Calculated properties

| Crystal | Symmetry | Case | lab value | Functional | Result |
|---|---|---|---|---|---|
| cubic magnesium telluride | F-43m, no. 216 | - | band gap = 3.6 eV | WC | computed lowest direct band-gap energy E_dir 2.347 eV |
| trigonal Pb2SnSTe2 | P3m1, no. 156 | - | - | HSE06 hybrid DFT | computed lowest direct band-gap energy E_dir 0.792 eV; harmonic mean of the directional hole effective masses 0.157 m_0 |
| trigonal cesium hexafluorostannate | P-3m1, no. 164 | - | - | HSE06 hybrid DFT | computed lowest direct band-gap energy E_dir 8.002 eV |
| tetragonal BaAu2O4 | I4_1/a, no. 88 | +2.4% strain applied along the [001] axis | - | HSE06 hybrid DFT | computed lowest direct band-gap energy E_dir 2.967 eV |